PBE gives Hf5CAs4 (R-3m) (remark: doubtful: it includes the strain energy of another functional's geometry) a ΔH$_{f}$ of -0.87 eV per atom.

PBE predicts that ordered In$_{1.5}$Al$_{0.5}$O$_{3}$ (R3) (-2.4% (10$\bar{1}$0) biaxial strain) has a c of 13.92 angstrom, a ρ$_{calc}$ of 6.670 g cm⁻³, an average nearest-neighbor distance ⟨d$_{NN}$⟩ of 1.991 angstrom, a shortest O–X distance (X in the first shell) of 1.893 angstrom, a maximum first-shell bond length around oxygen of 2.331 angstrom and a strain along the (10$\bar{1}$0) plane normal of 2.071 %.

PBEsol gives SiC (P3m1) (+0.75% (0001) biaxial strain) an E$_{strain}$ of 2.034 meV per atom and a ⟨σ$_{∥}$⟩ (tension positive) of 4.347 GPa.

PBE+D3(BJ) gives CdSnS$_{3}$ (R3m) (uniaxial [1$\bar{1}$00] strain of +1.5%) an average lateral strain of -0.549 %.

rSCAN gives cubic perovskite BaTiO$_{3}$ (+2.4% (111) biaxial strain) a volume of 13.3 Å³/atom. When unstrained BaTiO3 (Pm-3m) is measured, the volume is 13.14 Å³/atom (298 K, diffraction).

PBEsol predicts that K2GeAs2 (Ibam) (+2% biaxial strain in the (001) plane) has a CBM effective mass of 1.06 m_0.

LDA gives AgPO$_{3}$ (R3m) a directional harmonic mean hole mass ⟨1/m$_{h}$*⟩⁻¹ of 2.541 m_0.

PBEsol gives GeSi2O6 (C222) a maximum first-shell bond length around germanium of 1.731 angstrom.

PBEsol predicts that Cs$_{2}$PbTe$_{3}$ (Cmcm) has a volume of 44.4 Å³/atom.

PET-MAD-S 1.6 (machine-learned potential) predicts that TlYGe$_{2}$N$_{4}$ (I$\bar{4}$) has a volume of 14.3 Å³/atom.

PBEsol gives ordered Ta$_{0.5}$Nb$_{0.5}$C (P$\bar{6}$m2) a DOS within ~0.2 eV of E$_{F}$ of 0.422 states/eV per atom and a mean Fermi velocity ⟨v$_{F}$⟩ of 6.315 10⁵ m/s.

PBEsol gives HfN (P6$_{3}$/mmc) a min. optical phonon freq. at Γ (imag. as negative) of 131.4 cm⁻¹.

PET-OMAD-S (machine-learned potential) gives ordered AlSb$_{0.75}$P$_{0.25}$ (P$\bar{4}$3m) a min. optical phonon freq. at Γ (imag. as negative) of 67.27 cm⁻¹.

r2SCAN predicts that CuO$_{2}$ (Fd$\bar{3}$m) has a DOS within ~0.4 eV of E$_{F}$ of 0.629 states/eV per atom, a spin polarisation of the electronic states near the Fermi level of 73.69 % and a max. atomic spin moment m$_{s}$ of 0.348 μ_B.

PBEsol gives NaCaSb (P4/nmm) (remark: without LO-TO splitting) an ω$_{max}$(Γ) of 213 cm⁻¹.

PBE predicts that HfSnO$_{4}$ (Cmmm) (uniaxial [010] strain of -1%) has a calculated E$_{g}$ of 2.43 eV.